Computed values

## Hf3TiSe8 (R-3m, No. 166), nanosheet, 2-layer stack
HSE06+D3 results
EA: 5.11 eV

## LuBiO2 (R-3m, No. 166), (11-20) face, 3.4 Å thick film
HSE06 results
EA: 3.54 eV

## InGa3AlSb5 (Cm, No. 8), (010) face, 8.8 Å thick film
r²SCAN+D3(BJ) results
EA: 3.91 eV

## Ga4AlN2As3 (R3m), (11-20) surface, 7.3 Å film
HISS results
EA: 3.52 eV

## NaSnF2Br (P2_1/m, No. 11), (010) face, 8.1 Å thick film
GGA-PBEsol results
EA: 2.33 eV

## Ba2YTaO6 (I4/m, No. 87), (100) face, 5.9 Å thick film
HSE06 results
EA: 1.13 eV

## Ca2NH (R-3m), (11-20) surface, 10.6 Å film
GGA-PBEsol results
EA: 1.53 eV

## galena (PbS) (Fm-3m, No. 225), (110) face, 12.5 Å thick film
GGA-PBEsol results
EA: 3.59 eV
measured: PbS (Fm-3m): electron affinity 4.6 eV (300 K)

## ScMoO4F (C2/m, No. 12), (110) face, 10.5 Å thick film
LDA results
EA: 5.26 eV

## Cs2YbCl4 (I4/mmm), (100) surface, 5.3 Å film
HISS results
EA: 1.07 eV

## LiSnBr3 (R3c, No. 161), (11-20) face, 7.2 Å thick film
HISS results
EA: 2.91 eV

## Zr3S5Te, sheet
GGA-PBEsol results
EA: 5.18 eV

## CdHgS2 (P3m1, No. 156), (11-20) face, 6.2 Å thick film
HSE06 results
EA: 3.88 eV

## K2Na2HgAs2 (R-3m, No. 166), (11-20) face, 10.6 Å thick film
HSE06 results
EA: 2.34 eV

## LaAuO (P4/nmm, No. 129), (101) face, 7.0 Å thick film
HSE06 results
EA: 2.83 eV

## alpha-GeS, nanosheet, 1 ML
MS2 results
EA: 3.37 eV
measured: GeS (Pnma): electron affinity 4.11 eV (photoemission ionisation energy minus band gap)

## SrPb2Te3 (P-3m1, No. 164), (11-20) face, 11.5 Å thick film
GGA-PBEsol results
EA: 3.52 eV

## BaPb4Se5 (Immm, No. 71), (010) face, 6.2 Å thick film
HSE06 results
EA: 2.71 eV

## WTe2 (P-6m2), sheet, 3 layers
vdW-DF-cx results
remark: doubtful
EA: 3.75 eV

## ScNbO4 (C2/m, No. 12), (110) face, 11.1 Å thick film
HSE12s results
EA: 2.92 eV

## K2TlCl3 (Immm, No. 71), (001) face, 6.7 Å thick film
GGA-PBEsol results
EA: 1.30 eV

## PdGeSe4 (P2/m, No. 10), nanosheet, 1 ML
HSE12s results
EA: 5.22 eV

## InGaSb2 (Pmn2_1, No. 31), (110) face, 8.7 Å thick film
HLE17 results
EA: 4.95 eV

## BiIn3Te6 (P2_1/m, No. 11), nanosheet, 1 ML
LDA results
EA: 4.56 eV